Simulation summary

Crystal; Symmetry; System; Method; Result; experiment
monoclinic SnIrS4; P2/m, #10; freestanding sheet, N = 2 layers; r2SCAN+D3(BJ); cleaving energy 0.30 J/m2; -
alpha-Cs3Sb2Cl9; P-3m1; -; r2SCAN; "length of lattice vector a 7.631 Å; unit-cell parameter c 9.326 Å"; a = 7.633, c = 9.345 Å
tetragonal AlPd9Ti2; P4/mmm, #123; Si replacing Al, 1 out of 4; BEEF-vdW; ΔE_sub 0.94 eV; -
Tl2SiSe3; P-1; neutral Se vacancy (site 1 of 3), 36-atom cell; HISS; "computed maximum bandgap in the neighbourhood of the Fermi energy 2.271 eV; computed gap between the highest occupied and lowest unoccupied levels 2.271 eV"; undoped Tl2SiSe3 (phase not stated): band gap 2.1 eV